Compound, Symmetry, System, lab value, Theory, Remark, Result
GeSi₂N₄, I4₁/amd, "substitutional O impurity at the N site, 1 in 16", -, DFT (PBEsol), -, calculated widest DOS gap near the Fermi level EF 2.237 eV; calculated HOMO-LUMO energy gap ΔEHL 0.000 eV
rhombohedral graphite (C), R-3m, "neutral C vacancy, 32-atom cell", "undoped C (diamond, Fd-3m): band gap = 5.4 eV (300 K)", hybrid DFT (HSE06), "doubtful: the moment doesn't fit the electron count, so bands are partly filled on this k-mesh", calculated widest DOS gap near the Fermi level EF 0.508 eV; calculated HOMO-LUMO energy gap ΔEHL 0.000 eV; total spin magnetic moment of the cell 0.750 Bohr magnetons; maximum local spin moment 0.123 Bohr magnetons
Al₂AsP, P4̄m2, "substitutional Ge impurity at the P site, 1 in 8", -, DFT (PBE), -, calculated widest DOS gap near the Fermi level EF 0.921 eV; calculated HOMO-LUMO energy gap ΔEHL 0.000 eV
Cd₅HgTe₆, P3m1, -, -, PBE0@PBE, -, calculated widest DOS gap near the Fermi level EF 1.527 eV; calculated HOMO-LUMO energy gap ΔEHL 1.527 eV
CuAu-ordered Ga₂PAs, -, -, "Ga2PAs (alloy, F-43m): band gap = 2.0 eV (300 K)", HSE06@PBE, -, calculated widest DOS gap near the Fermi level EF 1.554 eV; calculated HOMO-LUMO energy gap ΔEHL 1.554 eV
perovskite potassium magnesium fluoride, Pm3̄m, "neutral vacant F site, 40-atom cell", -, HSE06@PBE, -, calculated widest DOS gap near the Fermi level EF 6.594 eV; calculated HOMO-LUMO energy gap ΔEHL 1.808 eV; total spin magnetic moment of the cell 1 Bohr magnetons; maximum local spin moment 0.038 Bohr magnetons
WMoSeTe3, P3m1, -, -, DFT (r2SCAN), -, calculated widest DOS gap near the Fermi level EF 0.709 eV; calculated HOMO-LUMO energy gap ΔEHL 0.709 eV
Ge2N2O, Cm, -, -, HSE06@PBE, -, calculated widest DOS gap near the Fermi level EF 4.096 eV; calculated HOMO-LUMO energy gap ΔEHL 4.096 eV